DFT results

ordered Zn$_{0.2}$Cd$_{0.8}$S$_{0.8}$Se$_{0.2}$ in Cm; DFT (LDA); theoretical E$_{g}$: 0.7 eV
InGa$_{5}$S$_{6}$, 2D slab; HSE06@PBE; theoretical E$_{g}$: 3.1 eV
wurtzite ZnS (10$\bar{1}$0) surface in P6$_{3}$mc, 13.3 Å slab; PBE0@PBE; theoretical E$_{g}$: 4.1 eV [measured: bulk ZnS (2H, P63mc): band gap 3.91 eV (2 K, gap at Gamma)]
ordered Sn$_{0.5}$Ge$_{0.5}$Te in Cm; HSE06@PBE; theoretical E$_{g}$: 0.5 eV
ordered Sn$_{0.5}$Ge$_{0.5}$Se$_{0.5}$Te$_{0.5}$ in Pmc2$_{1}$, 2D slab, thickness of 2 layers; HSE06@PBE; theoretical E$_{g}$: 1.1 eV
TaNbN2 in P-3m1, (10-10) surface, 5.1 Å film; DFT-PBEsol; theoretical E$_{g}$: 0.0 eV
InGaS$_{3}$ in R3c; r2SCAN+D3(BJ)-ATM; theoretical E$_{g}$: 0.8 eV [measured: InGaS3 (P61): band gap 2.73 eV (imaging spectroscopic ellipsometry)]
InTe in R3m, 2D slab, thickness of 3 layers; PBEsol+D3(BJ); theoretical E$_{g}$: 0.6 eV [measured: InTe (P63/mmc): band gap 2.1 eV (film, 1 layer, scanning tunnelling spectroscopy)]